| Crystal | Space group | Case | Functional | Remark | Calculated VBM–CBM gap [eV] | experiment |
|---|---|---|---|---|---|---|
| Hf2TiCrN4 | Pmm2 | +1.6% biaxial strain in the (100) plane | DFT-PBEsol | - | 0.00 | - |
| In5Al3As4Sb4 | R3m, no. 160 | - | PBEsol+D3(BJ) | - | 0.00 | - |
| CaPtAl2 | Cmcm, no. 63 | with the lattice vectors of BaPtAl2 | hybrid DFT (HSE06) | - | 0.00 | - |
| MgPb2 | Pnma | - | hybrid DFT (HSE06) | - | 0.00 | - |
| trinickel silicide (Ni3Si) | Pm-3m, no. 221 | -2% (110) biaxial strain | AM05 | - | 0.00 | unstrained Ni3Si (Pm-3m): band gap 0 eV (metallic, no gap) |
| SrMg2Li6 | Immm, no. 71 | - | DFT-PBEsol | - | 0.00 | - |
| Zn2HgS2Te | Cm | - | hybrid DFT (HSE06) | - | 1.45 | - |
| C34H16 | P21/c, no. 14 | -1.5% (001) biaxial strain | RS-DDH | doubtful: the step to a band edge, which was taken from another method's bands, may not hold here | 2.70 | - |
| C52H32N6 | P-1, no. 2 | at 0.5 gigapascals | HSE06+D3 | - | 2.33 | - |
| Li2CdSiS4 | I-42m, no. 121 | - | LC-ωPBE | - | 9.04 | Li2CdSiS4 (Pmn21): band gap 3.76 eV |
| InAl2B2As5 | C2, no. 5 | Cm-ordered, unlike-pair fraction 53% | hybrid DFT (HSE06) | - | 0.98 | - |
| Ga3Al3As2Sb4 | P3m1, no. 156 | - | r2SCANh | - | 0.00 | - |
| C10H8As3O6Nb | C2, no. 5 | - | HSE12 | - | 2.72 | - |
| Ag5Sn2 | P-1 | +1.6% biaxial strain in the (010) plane | r2SCAN+rVV10 | - | 0.00 | - |
| ScSbSe3 | P21/m | +1.6% biaxial strain in the (001) plane | DD-r2SCANH | - | 1.31 | - |
| Ca3GeO5 | P-43m, no. 215 | - | RS-DDH | - | 5.01 | - |
| FeSi5 | I4/mcm | -3% biaxial strain in the (001) plane, other dimensions held | hybrid DFT (HSE06) | - | 0.00 | - |
| alpha-oxygen | - | -3% (100) biaxial strain | HSE06+D3(BJ) | - | 4.00 | - |
| Cd3ZnS4 | R-3m, no. 166 | at 4 gigapascals | B1WC | - | 1.04 | - |
| ReTe2Cl12 | P-1, no. 2 | uniaxially strained by +1.2% along [001] | rev-vdW-DF2 | - | 0.57 | - |
| Hf3Zr2VN6 | P3m1, no. 156 | +1% (0001) biaxial strain | r2SCAN+D3(BJ) | - | 0.00 | - |
| C14H24N2NiO15P4 | C2/c, no. 15 | - | DD-r2SCANH | - | 5.47 | - |
| TiMo2CrN4 | P3m1, no. 156 | - | hybrid DFT (HSE06) | - | 0.00 | - |
| Sc2GeTe | P3m1 | - | DFT (r2SCAN) | - | 0.00 | - |
| antifluorite rubidium oxide | Fm-3m, no. 225 | - | r2SCAN+D4 | - | 1.85 | - |
| Al2Se3S2 | Cm | -2% uniaxial strain along [010] | DFT (r2SCAN) | - | 1.95 | - |
| MnFeSe2 | P-4m2, no. 115 | uniaxially strained by -1.5% along [001] | HSE06+D3(BJ) | - | 0.00 | - |
| K4Pt2Te3Se | Cm, no. 8 | - | AM05 | - | 0.69 | - |
| TiCoGe | P-62m, no. 189 | at 5 gigapascals | MS1 | - | 0.00 | - |
| MoCl6 | P-31m, no. 162 | - | RS-DDH | - | 2.34 | - |
| C18H14O2S2 | P-1, no. 2 | at 1 gigapascals | HSE06+D3(BJ) | - | 1.25 | - |
| SnBrI | Pnma, no. 62 | - | DD-RSH-CAM | - | 3.22 | - |